Computed values

Within PBE0@PBE, a (010) slab of GaAlN2 (Pmc21, orthorhombic) (5.4 Å film) is found to have a calculated minimum direct energy gap of 4.477 eV.

Within rVV10, a nanosheet of lead(II) oxide (P4/nmm, tetragonal) (4 layers) is found to have a calculated minimum direct energy gap of 1.968 eV. In experiments on bulk PbO (P4/nmm), the smallest direct gap is 2.84 eV (300 K, optical absorption).

The (11-20) surface of GaAlNP (P3m1) (3.5 Å film) was studied in LDA, where its calculated minimum direct energy gap equals 2.470 eV.

A (11-20) slab of InAl2NP2 (P3m1, trigonal) (3.7 Å film) was studied in LDA, where its calculated minimum direct energy gap equals 2.115 eV.

The (10-10) surface of LiI (P63mc) (15.8 Å film) was studied in PBE, where its calculated minimum direct energy gap equals 4.372 eV. Experimentally, LiI (P63mc) has an optical gap of 6.12 eV (film, exciton spectrum).

Within HSE06@PBE, a (001) slab of low cristobalite (silica) (8.9 Å film) is found to have a calculated minimum direct energy gap of 5.506 eV. When bulk SiO2 (P42/mnm) is measured, the optical gap is 8.75 eV (single crystal, 290 K, optical absorption threshold).

Within optB86b-vdW, SnGeTe2 (Cm, monoclinic) is found to have a calculated minimum direct energy gap of 0.278 eV.

Within PBEsol, Sc3InN4 (C2/m, monoclinic) is found to have a calculated minimum direct energy gap of 1.381 eV.

Within PBEsol, a (10-10)-cut slab of magnesium oxide (about 14 Å thick) is found to have a calculated minimum direct energy gap of 3.022 eV.

Within PBEsol, the (11-20) surface of Zn4S3Se (P3m1) (5.7 Å film) is found to have a calculated minimum direct energy gap of 2.546 eV.

A (11-20) slab of GaAlNAs (P3m1, trigonal) (7.0 Å film) was studied in r²SCAN, where its calculated minimum direct energy gap equals 1.324 eV.

Within LDA, a sheet of ZrSSe (P3m1) (3 layers) is found to have a calculated minimum direct energy gap of 1.068 eV.